DFT results

Crystal  Space group  experiment  Method  Result
cubic Na15Sn4 (1 1 0) surface  I-43d  -  RPBE  adsorption energy of intact H2O (RPBE) -0.58 eV
cubic Ni3Cu (1 1 0) surface  Pm-3m  -  r2SCAN meta-GGA  E_vac − EF 4.54 eV
CaCuZn3  Cmcm  -  r²SCAN+rVV10  volumetric mass density 5.64 g/cm^3; cohesive energy per atom 2.47 eV per atom; electronic DOS g(EF) 0.442 per eV per atom
orthorhombic Ba2ZnSb2  Ibam  -  r²SCAN+rVV10  formation energy from the elements -1.07 eV per atom
beta-Si3N4  -  formation enthalpy = -828 kJ/mol (powder, 298.15 K, fluorine combustion calorimetry)  r2SCAN meta-GGA  formation energy from the elements -1.28 eV per atom
monoclinic Zr24P8H (2 0 -1) surface  P2  -  r²SCAN+rVV10  surface energy γ 2.13 J m⁻²
tetragonal Tl5Hg2I4Br5  I4/mcm  -  r²SCAN+rVV10  G 8 GPa; Young's modulus 21 GPa
NiAs-type AlAs (10-10) surface  -  -  r2SCAN meta-GGA  E_vac − EF 5.42 eV